[DFT-PBEsol] BiTl [Pm-3m]: mean atomic volume = 29.5 Å^3/atom
[DFT-PBEsol] hexagonal La2O3, -3% biaxial (0001) strain at constant perpendicular cell length (remark: without LO-TO splitting): highest phonon wavenumber at q = 0 (without LO–TO splitting) = 464 1/cm; vs expt.: unstrained La2O3 (P-3m1): highest zone-centre phonon 408 cm⁻¹ (single crystal, Raman spectroscopy)
[DFT-PBEsol] NiFe [P-6m2]: volumetric mass density = 8.870 g cm⁻³, average nearest-neighbor distance ⟨d_NN⟩ = 2.469 Å, cell length a = 2.469 Å, cell parameter along the c axis = 4.060 Å, mean bond length between the Fe site and its 12 nearest neighbours = 2.475 Å; vs expt.: NiFe (tetrataenite, P4/mmm): density 8.275 g/cm³ (calculated from cell)
[PET-OMat-S (machine-learned potential)] NiPdPtCo [Pmmm]: mean atomic volume = 13.3 Å^3/atom
[DFT-PBEsol] WSe2, two-dimensional (2D) nanosheet (remark: without LO-TO splitting): highest phonon wavenumber at q = 0 (without LO–TO splitting) = 309 1/cm
[DFT-PBEsol] Al2O3 [R-3], (0001) in-plane biaxial strain of -3%: calculated E_g = 6.23 eV; vs expt.: unstrained Al2O3 (phase not stated): band gap 8.7 eV (approximate value)
[r2SCAN+SOC] ThSbS [P4/nmm] (remark: doubtful): DOS within ~0.2 eV of E_F = 0.399 states/eV per atom
[DFT-PBEsol] ordered Ba0.5Sr0.5ZrO3 [Amm2], -0.5% [001] uniaxial strain: cell length a = 8.316 Å, b lattice parameter = 5.889 Å, cell parameter along the c axis = 5.865 Å, volumetric mass density = 5.821 g cm⁻³, average nearest-neighbor distance ⟨d_NN⟩ = 2.208 Å, shortest center-to-vertex distance in the Sr coordination polyhedron = 2.703 Å